First-principles data

Task: estimate the PBE+D3(BJ) result for a sheet of BiSbSe2Te in R3m (1 layer).
Answer: hole mass (harmonic mean over directions) 0.469 m_e

Q: What does PBEsol give for the (0001) surface of corundum-type In2O3 in R-3c (9.7 Å film)?
A: The ionization energy is 6.57 eV.
Measurements on In2O3 (Ia-3) find an ionisation energy of 8.15 eV.

Q: What does PBEsol give for a B-on-C substitution (site 2 of 2) in Pb3C2Ge in P3m1, No. 156 (12.5% B)?
A: The density of states within about 0.4 eV of the Fermi level is 0.202 states/eV per atom.

Q: What does HSE06@PBE give for the (100) surface of In2Al3P4As in Imm2 (6.0 Å film)?
A: The electron affinity is 4.73 eV.

Q: What does LDA give for La2MnGa6 in Fm-3m, No. 225?
A: The density of states within about 0.2 eV of the Fermi level is 0.354 states/eV per atom, the spin polarisation near the Fermi level is 7.66 % and the largest spin moment on one atom is 2.321 μB.

Q: What does PBEsol give for Li3Au in Fm-3m?
A: The formation energy is -0.37 eV/atom.

Q: What does PBEsol give for FeCoPtNi (110) in Pmm2, No. 25 (4.2 Å film)?
A: The mean distance to the nearest neighbour is 2.424 Å, the distance between the film's outermost nuclei is 2.182 Å and the shortest distance between two atoms is 2.397 Å.

Q: What does LDA give for a neutral Se-on-S antisite (site 3 of 3) in Sn4S7Se in R3m (24-atom cell)?
A: The mean outward shift of the defect site's first shell of neighbours is 0.014 Å and the largest shift of a host atom is 0.021 Å.

Task: estimate the PBE+D3(BJ) result for the (0001) surface of α-Ga2O3 in R-3c (4.5 Å film).
Answer: electron affinity 3.96 eV
As measured, Ga2O3 (C2/m) has an electron affinity of 4 eV.

Task: estimate the r²SCAN result for Na4SiGeO6 in Cm (remark: doubtful: it includes the strain energy of another functional's geometry).
Answer: formation energy -2.24 eV/atom

Q: What does PBE+rVV10L give for fcc platinum (001) (9.9 Å film)?
A: The surface energy is 2.26 J/m2.
In the lab, Pt (Fm-3m) shows a mean surface energy of 2.28 J/m² (polycrystal).

Q: What does HSE06@PBE give for hexagonal zinc telluride (10-10) in P6_3mc, No. 186 (15.1 Å film)?
A: The calculated band gap is 2.29 eV.
Experimentally, ZnTe (P63mc) has a band gap of 2.3 eV (nanostructure, micro-photoluminescence of single nanowires at room temperature).

Q: What does PBE give for L10-ordered IrMn?
A: The density of states within about 0.4 eV of the Fermi level is 1.061 states/eV per atom and the largest spin moment on one atom is 2.428 μB.

Task: estimate the PBE result for zinc-blende BeSe in F-43m.
Answer: static dielectric constant 7.8

Q: What does rev-vdW-DF2 give for a sheet of In3Ga3S2Se4 in Cm (1 layer)?
A: The ionization energy is 6.12 eV.

Task: estimate the PBE result for IrCu2Al3 (100) in Cmmm, No. 65 (8.4 Å film).
Answer: work function 4.82 eV

Task: estimate the PBEsol result for ordered CdS0.5Se0.5 in P4/mmm, No. 123.
Answer: formation energy -0.49 eV/atom

Q: What does PBEsol give for a 2D sheet of PbSe (lead monoselenide) in Cmcm, No. 63 (2 layers)?
A: The calculated smallest direct gap is 1.027 eV.
As measured, bulk PbSe (rocksalt, Fm-3m) has a smallest direct gap of 0.29 eV (300 K, direct).

Task: estimate the PBEsol result for Mn2IrAu (110) in P4/mmm, No. 123 (7.9 Å film) (remark: not the ground state).
Answer: work function 4.77 eV

Q: What does PBEsol give for a neutral In vacancy in InGaZnO4 (indium gallium zinc oxide) in R3m, No. 160 (28-atom cell)?
A: The mean outward shift of the defect site's first shell of neighbours is 0.206 Å and the largest shift of a host atom is 0.280 Å.

Q: What does PBE+D3(BJ) give for vulcanite (cupric telluride) in Pmmn, No. 59?
A: The volume is 21.2 Å³/atom.
Experimentally, it has a volume of 21.37 Å³/atom (diffraction).

Task: estimate the PBEsol result for an Al-on-Ge substitution (site 2 of 3) in Ge3Si2C in P3m1, No. 156 (8.33% Al).
Answer: lattice constant a 3.690 Å, lattice constant c 9.264 Å, mean distance from the doped site to its 4 nearest neighbours 2.370 Å and change in volume per atom -0.081 %

Task: estimate the r²SCAN result for Li3GaAlInO6 in Cm, No. 8.
Answer: hole mass (harmonic mean over directions) 1.224 m_e

Q: What does r²SCAN give for a neutral Se-on-S antisite (site 1 of 3) in Cd4S3Se in P3m1 (32-atom cell, from the pure elements)?
A: The formation energy is 0.15 eV.